Calculated properties

At the PBEsol level, a freestanding sheet of GaSe2 shows an electron affinity of 3.90 eV.
At the HSE06 level, Bi incorporated on the Ge sublattice in SrCu2GeSe4 in #40 (site fraction 1/4) shows a computed widest gap near the Fermi level of 1.197 eV and a computed gap between filled and empty levels of 0.000 eV.
According to PET-OMat-S (machine-learned potential), the Co4PdNi(110) surface in #38 (6.4 Å thick film) has a surface energy of 2.18 J/m2.
According to BEEF-vdW, CoNi in #187 (remark: doubtful: it includes the strain energy of another functional's geometry) has a formation energy of 0.03 eV/atom.
At the PBEsol level, a thin (110)-oriented layer of CrAl (~11 Å thick, outermost Al replaced by In) (remark: doubtful) shows a work function of 4.40 eV.
According to r2SCAN, a neutral Mg vacancy in MgY3N in #221 (40-atom supercell) has a mean outward shift of the defect site's first shell of neighbours of 0.036 Å and a largest shift of a host atom of 0.036 Å.
According to r²SCAN+D3(BJ)-ATM, Na2ZrCl6 in #148 (remark: doubtful) has a mean electron effective mass of 3.50 m_e.
According to PBEsol, the (10-10) surface of FeB2 in P63/mmc (9.6 Å film) has a work function of 4.67 eV.
According to HSE06, a neutral Ni vacancy (next to 3 In, 5 Ni and 3 Sn) in Ni6In2SnSb in #187 (30-atom supercell) has a density of states within about 0.4 eV of the Fermi level of 0.398 states/eV per atom.
According to r2SCAN, a neutral Cl vacancy (site 3 of 3) in TaCl4 in #12 (40-atom supercell) has a net spin moment of the cell of 1 μB and a largest spin moment on one atom of 0.307 μB.
According to r²SCAN0, In3GaSe4 in P-1 has a computed widest gap near the Fermi level of 1.639 eV and a computed gap between filled and empty levels of 1.639 eV.
According to PBEsol, the Nb6WRh(100) surface in #139 (6.8 Å thick film) has a work function of 4.50 eV.
At the HSE06 level, Zr incorporated on the Ti sublattice (site 2 of 3) in HfTi6SiC4 in #187 (site fraction 1/24) shows a substitution energy of 0.29 eV.
According to PBEsol, the (11-20) surface of SrMgCu2Zn2 in P-3m1 (8.6 Å film) (remark: doubtful) has a density of states within about 0.2 eV of the Fermi level of 0.588 states/eV per atom.
According to r2SCAN, a neutral Ni vacancy (5-fold site) in HfTiNi2Si8 in #1 (36-atom supercell) has a density of states within about 0.4 eV of the Fermi level of 0.366 states/eV per atom.
At the HSE06+D3 level, As3PSe6 in #8 shows a computed band gap of 1.19 eV.
According to PET-OMat-S (machine-learned potential), a neutral Se vacancy (next to 3 Hf) in HfTaS2Se2 in #156 (24-atom cell, chemical potentials of the pure elements) (remark: doubtful: it includes the strain energy of another functional's geometry) has a formation energy of 2.89 eV.
According to HSE06, In4PAsSb2 in #38 (remark: doubtful: the gap is so narrow that the bands may be inverted) has a mean electron effective mass of 0.02 m_e.
According to PET-OMAD-S+D3(BJ) (machine-learned potential), CuAgCd4Ga2Se8 in Pm has a shear modulus (Hill average) of 16.72 GPa, a Young's modulus (Hill average) of 45.93 GPa, a highest zone-centre vibration of the computed cell of 254.9 cm⁻¹, an energy of mixing from AgCd2GaSe4 and CuCd2GaSe4 in the Pmn21 structure of 2.919 meV/atom, a Poisson's ratio (Hill average) of 0.373 and a longitudinal speed of sound in a polycrystal of 3.751 km/s.
According to HSE06, Na incorporated on the Ga sublattice in NaCl-type GaN (site fraction 1/27) has a computed widest gap near the Fermi level of 2.212 eV and a computed gap between filled and empty levels of 0.000 eV. When undoped GaN (P63mc) is measured, the band gap is 3.36 eV (bulk).
According to r²SCAN+rVV10, vanadium incorporated on the Mo sublattice in beta-MoGe2 (site fraction 1/9) has a density of states within about 0.4 eV of the Fermi level of 0.257 states/eV per atom.
At the DD-r²SCANH level, neutral interstitial H in r-BN in #160 (64-atom supercell) shows a computed widest gap near the Fermi level of 4.353 eV, a computed gap between filled and empty levels of 1.532 eV, a net spin moment of the cell of 1 μB and a largest spin moment on one atom of 0.085 μB. As measured, undoped BN (3-layer polytype, R3m) has an optical gap of 5.95 eV (8 K, micro-photoluminescence).
At the TM level, a neutral Ti-on-Mg antisite (site 2 of 3) in Mg3TiRh4 in P4/mmm (32-atom cell) shows a density of states within about 0.4 eV of the Fermi level of 0.357 states/eV per atom.
At the HISS+SOC level, MoIr in #123 shows a computed band gap of 0.00 eV. As measured, MoIr (Pmma) has a band gap of 0 eV (a metal, no gap).